We ran HSE06 hybrid DFT on chalcopyrite CaGeN2 and found that its theoretical smallest valence-to-conduction band separation at the same k-point is 4.03 eV. We ran HSE06 hybrid DFT on Zn2Mg9As4Te5 (R-3m) and found that its theoretical smallest valence-to-conduction band separation at the same k-point is 1.91 eV. When Ni3V2O8 (Cmce) is calculated with HSE06 hybrid DFT, the theoretical smallest valence-to-conduction band separation at the same k-point is 4.15 eV, the ρ_calc is 4.85 g cm⁻³ and the energy above the convex hull of competing phases is -18 meV atom⁻¹. As measured, it has a band gap of 2.29 eV (Kagome staircase, single crystal, 300 K, optical absorption) and a density of 4.86 g/cm³ (powder, X-ray density, X-ray and neutron diffraction). When Li12Mg3Zr6N14 (P-3) is calculated with HSE06 hybrid DFT, the theoretical smallest valence-to-conduction band separation at the same k-point is 3.38 eV and the theoretical E_g (with SOC) is 3.12 eV. We ran HSE06 hybrid DFT on strontium sulphate (SrSO4) (Cmcm) and found that its theoretical smallest valence-to-conduction band separation at the same k-point is 7.99 eV, its ρ_calc is 3.45 g cm⁻³ and its energy above the convex hull of competing phases is -305 meV atom⁻¹. In experiments on SrSO4 (celestine, Pnma), the density is 3.98 g/cm³. We ran HSE06 hybrid DFT on germanium(IV) oxide (GeO2) (I-43m) and found that its theoretical smallest valence-to-conduction band separation at the same k-point is 5.87 eV, its theoretical E_g (with SOC) is 5.83 eV, its ρ_calc is 2.81 g cm⁻³ and its energy above the convex hull of competing phases is 26 meV atom⁻¹. When GeO2 (rutile, P42/mnm) is measured, the band gap is 4.68 eV (10 K, optical absorption), the band gap is 4.6 eV (single crystal, spectroscopic ellipsometry) and the density is 6.2777 g/cm³ (298 K, X-ray density). When MgLiCs2AsSe (C2/m) is calculated with HSE06 hybrid DFT, the theoretical smallest valence-to-conduction band separation at the same k-point is 2.36 eV and the theoretical E_g (with SOC) is 2.25 eV. We ran HSE06 hybrid DFT on Bi2GeTeO8 (P-1) and found that its theoretical smallest valence-to-conduction band separation at the same k-point is 4.22 eV and its theoretical E_g (with SOC) is 3.91 eV. When Bi2SeS2 (Pnma) is calculated with HSE06 hybrid DFT, the theoretical smallest valence-to-conduction band separation at the same k-point is 1.85 eV. When Ca2LaCd2Ge2O8(AsO4) (I41/acd) is calculated with HSE06 hybrid DFT, the theoretical smallest valence-to-conduction band separation at the same k-point is 3.80 eV. When CdI2-type silicon(IV) sulfide is calculated with HSE06+D3, the theoretical smallest valence-to-conduction band separation at the same k-point is 2.89 eV, the ρ_calc is 2.97 g cm⁻³ and the energy above the convex hull of competing phases is 39 meV atom⁻¹. Experimentally, SiS2 (orthorhombic, Ibam) has a density of 2.04 g/cm³. When Ge3N4 (I-43d) is calculated with HSE06 hybrid DFT, the theoretical smallest valence-to-conduction band separation at the same k-point is 3.50 eV, the ρ_calc is 5.79 g cm⁻³ and the energy above the convex hull of competing phases is 65 meV atom⁻¹. Experimentally, Ge3N4 (phase not stated) has a density of 5.25 g/cm³ (300 K).